DFT results

In the lab, TlBr (Pm-3m) shows a volume of 31.52 Å³/atom (diffraction). Within HSE06, CsCl-type TlBr (Pm-3m) is found to have an atomic volume of 32.8 Å³ per atom.

Experimentally, MnS (F-43m) has a volume of 21.95 Å³/atom (diffraction). beta-manganese monosulfide was studied in RPBE, where its atomic volume equals 21.7 Å³ per atom.

K2EuGeSe5 (P21/c) was studied in r2SCAN0, where its lattice parameter a equals 11.841 Å, its b-axis length equals 10.010 Å, its unit-cell edge length c equals 8.946 Å and its unit cell parameter beta equals 91.33 °.

Mn3Ta2O8 (I41/a) (on the r2SCAN+U structure) was studied in LC-ωPBE, where its computed bandgap equals 9.30 eV.

Experiment gives YPO4 (I41/amd) an optical gap of 8.55 eV (powder, 7 K, exciton peak in VUV luminescence excitation spectrum). xenotime YPO4 (I41/amd) (on the r2SCAN structure) was studied in r2SCAN's gap plus its shift to 300 K, by r2SCAN's harmonic phonons, and in part a learned potential's expansion of a structure that it relaxed and DFT didn't, where its computed bandgap equals 5.76 eV.

Within MS2, karelianite (vanadium trioxide) (remark: in its own antiferromagnetic order) is found to have a net spin moment of 0.00 μB/atom.

When Ba4B11O20F (Cmc21) is measured, the volume is 12.04 Å³/atom (296 K, diffraction). Ba$_{4}$B$_{11}$O$_{20}$F (No. 36) was studied in r2SCAN0, where its atomic volume equals 12.0 Å³ per atom.

Within r2SCANh, corundum-type Mg4Ta2O9 (P-3c1) is found to have a frequency of the highest optical mode at Γ with LO–TO splitting of 831 cm⁻¹.